First-principles data

[WC] NaLiSe (space group F-43m, cubic): volume = 22.3 Å³ per atom
[CHGNet 0.3.0 (machine-learned potential)] L12 Ni3Ge (space group Pm-3m, cubic), under biaxial strain of -3% in the (111) plane: volume = 11.1 Å³ per atom
[DFT (PBEsol)] MgPbSn2Te4 (space group P2/m), +1.5% biaxial strain in the (001) plane: volume = 30.9 Å³ per atom
[OFR2] Pb3Mg2S3Se2 (space group R3m, rhombohedral): volume = 23.4 Å³ per atom
[r2SCAN meta-GGA] Lu2O2Se (space group P-3m1, trigonal): volume = 16.2 Å³ per atom
[HSE06 hybrid DFT] RbBaAs (space group P63/mmc, hexagonal): volume = 34.9 Å³ per atom
[GAM] ordered Zn0.5Cd0.5AsP (space group P1, triclinic): volume = 23.7 Å³ per atom
[r2SCAN+rVV10] SnZnSe2 (space group P63mc, hexagonal): volume = 26.4 Å³ per atom
[HSE06 hybrid DFT] MgHg2Zn2S5 (space group Imm2): volume = 22.8 Å³ per atom
[BLYP] ordered Mg0.5Zn0.5O (space group P-4m2, tetragonal), uniaxial strain ∥ [001]: -2%: volume = 12.7 Å³ per atom
[r2SCAN+D3(BJ)-ATM] Rb2Ba2BiSb (space group P-4m2, tetragonal): volume = 49.7 Å³ per atom
[Stillinger-Weber (force field)] zinc-blende CdTe (space group F-43m): volume = 34.0 Å³ per atom [measured: volume 34.01 Å³/atom (diffraction)]